First-principles data

compound	space group	system	method	remark	result	experimental value
wurtzite ZnO co-doped with Na (8.33% of cation sites) and Al (8.33% of cation sites)	-	no applied stress, one SQS realization with cell contents Zn40Na4Al4O48	DFT (PBEsol)	not checked against measurements	lattice constant a 3.243 Å; cell length c 5.216 Å	-
Ta5As4	I4/m	-	DFT (r2SCAN)	-	a 9.833 Å; cell length c 3.447 Å	a = 9.797, c = 3.43 Å (single crystal, diffraction)
wurtzite Al0.75Sc0.25N with La on 16.7% of the cation sites	-	(0001) film at 0% biaxial strain, one quasi-random Al28Sc12La8N48 cell	DFT (LDA)	not checked against measurements	lattice constant a 3.340 Å; cell length c 5.134 Å	-
Ba-doped polar orthorhombic HfO2 (Pca2₁) with Ba on 3.12% of cation sites and charge-compensating vacancies on 1.56% of O sites	-	(111) thin film under +2% biaxial strain, one quasirandom Hf31BaO63 supercell	DFT (LDA)	not checked against measurements	lattice constant a 5.246 Å; lattice constant b 5.022 Å; cell length c 5.053 Å	-